First-principles data

orthorhombic FeCoPtNi [Pmmm] by PW91 -> net magnetic moment μ 1.4 Bohr magnetons per atom; vs observed: FeCoPtNi (alloy, Fm-3m): saturation moment per atom = 1.452 μB (50 K, isothermal magnetization)
trigonal HfZrCr2C2N2 [P3m1], superlattice, 2/2 stacking by DFT (PBEsol) -> net magnetic moment μ 0.4 Bohr magnetons per atom
tetragonal MnCuCdIn [P4mm] by DFT (LDA) -> net magnetic moment μ 0.8 Bohr magnetons per atom
orthorhombic FeB [Pnma] by revPBE -> net magnetic moment μ 0.6 Bohr magnetons per atom; vs observed: saturation moment per atom = 0.56 μB (extrapolated to 0 K)